DFT results

Measurements on Sn2Ga2S5 (orthorhombic) find a band gap of 2.02 eV. According to r2SCAN, orthorhombic Sn2Ga2S5 (space group Pna2_1, No. 33) has a calculated VBM–CBM gap of 1.98 eV.
When Pt3Cr (Pm-3m) is measured, the volume is 14.52 Å³/atom (diffraction). At the r2SCAN level, L12 Pt3Cr (space group Pm-3m, No. 221) shows a volume per atom of 14.8 Å³ per atom.
According to r2SCAN, La4NiSi5O18 (space group Pm) has a crystallographic density Dx of 4.28 g cm⁻³, a signed distance to the hull of all other phases (positive above) of 120 meV per atom and a cohesive energy (E_coh) of 6.43 eV atom⁻¹.
According to the study of a defect (r2SCAN, against HSE06's band edges), magnesium at an interstitial site (Mg_i) in tetragonal In2CuAsS2 (space group I-4m2, No. 119) has an E_form (mid-gap Fermi level, growth conditions favoring the defect) of 1.66 eV and a ΔEf of the interstitial (EF at mid-gap, μ of the pure element) of -0.54 eV.
At the r2SCAN level, trigonal Ga2Co3Ta (space group P-3m1, No. 164) (remark: 67% if the elements aren't told apart) shows a fractional area of the dominant set of symmetry-equivalent faces on the Wulff polyhedron of 34 %.
At the HSE06 level, SiTeS (space group C2/m) shows a calculated min. direct gap of 2.81 eV, a calculated band gap in the presence of spin-orbit coupling of 2.47 eV, a crystallographic density Dx of 2.71 g cm⁻³ and a signed distance to the hull of all other phases (positive above) of 22 meV per atom.
At the r2SCAN level, NaBa2Cu3S5 (space group C2/m) shows a calculated VBM–CBM gap of 0.62 eV.
According to DD-RSH-CAM, as a correction to r2SCAN, the (10-14) surface plane of dolomite-type SrSnB2O6 (space group R-3, No. 148) (remark: about 0.8 eV more on a face of like energy) has an electron affinity (EA) from the DD-RSH-CAM hybrid functional of 1.31 eV and an IP (DD-RSH-CAM, most stable surface) of 9.32 eV.
According to r2SCAN+rVV10, rhombohedral Sr3B2O6 (space group R-3c, No. 167) has a calculated VBM–CBM gap of 5.20 eV.
According to r2SCANh, Ag16TiSi7S24 (space group P1) has a heat of formation of -0.54 eV atom⁻¹.
At the r2SCAN level, the (131) surface plane of orthorhombic Ir2Tc (space group Cmcm, No. 63) shows an E_surf of 3.16 J/m2.
At the r2SCAN level, boron at an interstitial site (B_i) in hexagonal Al3Zr5C (space group P6_3/mcm, No. 193) shows a binding energy of an extra boron atom to the host lattice of -0.13 eV, an effective volume of one added boron atom of 5.1 Å^3 and a change in total magnetic moment of the cell on adding one B atom of 0.00 μB.
According to r2SCAN+U, monoclinic W16PbBa7O48 (space group C2/m, No. 12) has a heat of formation of -2.40 eV atom⁻¹.
When HfO2 (Fm-3m) is measured, the density is 10.43 g/cm³ (cubic). According to r2SCAN, cubic HfO2 has a crystallographic density Dx of 10.93 g cm⁻³ and a signed distance to the hull of all other phases (positive above) of 79 meV per atom.
At the r2SCAN+rVV10 level, rhombohedral WBi6O12 (space group R-3, No. 148) shows a volume per atom of 15.2 Å³ per atom.
At the r2SCAN level, CeCo2Zn (space group P63/mmc) shows a heat of formation of -0.12 eV atom⁻¹.